1. rock-salt InN in Fm-3m, No. 225: PBEsol cell volume per atom 12.5 Å3/atom [experimental value: InN (P63mc): volume 15.39 Å³/atom (diffraction)]
2. MgZnO2 in P3m1, No. 156: rigid-ion Morse (force field) cell volume per atom 11.8 Å3/atom
3. Hf3SiO8 in P2/m, No. 10: PET-MAD-S 1.6+D3(BJ) (machine-learned potential) cell volume per atom 11.3 Å3/atom
4. W3Mo5 in C2/m, No. 12: EAM (force field) cell volume per atom 15.8 Å3/atom
5. Cu2SnS3 in Cc: r2SCAN cell volume per atom 20.0 Å3/atom [experimental value: volume 20.06 Å³/atom (293 K, diffraction)]
6. MgCu2GeTe4 in I-4, No. 82: PET-OMat-S (machine-learned potential) cell volume per atom 29.2 Å3/atom
7. Ca2V2O5 in Pbam, +1.2% uniaxial strain along [100]: PBE (remark: not the ground state) cell volume per atom 12.0 Å3/atom
8. MgZnAsCl in P3m1, at 3 GPa: LAK cell volume per atom 22.8 Å3/atom
9. Ge2Si in C2/m, No. 12, +1% isotropic strain within the (010) plane: PET-OMAD-S (machine-learned potential) cell volume per atom 22.0 Å3/atom
10. Zn2SSe in R3m, No. 160: PBE cell volume per atom 21.8 Å3/atom
11. Tb2Mn2O7 pyrochlore: PBE+U cell volume per atom 11.6 Å3/atom
12. HfZr2N3 in P-3m1, No. 164, [11-20] axis strained uniaxially by +1%: r2SCAN cell volume per atom 12.0 Å3/atom
13. ZnSn in I-4m2: PBE cell volume per atom 23.1 Å3/atom
14. MoWS2Se2 in P3m1, No. 156: GFN1-xTB (tight binding) (remark: doubtful: it relaxed to a cell whose proportions differ from the given one's by over 8%) cell volume per atom 18.1 Å3/atom
15. AuBiPI in R3m, No. 160: LDA cell volume per atom 26.5 Å3/atom
16. cubic BaTiO3: r2SCAN cell volume per atom 12.7 Å3/atom [experimental value: volume 13.61 Å³/atom (diffraction)]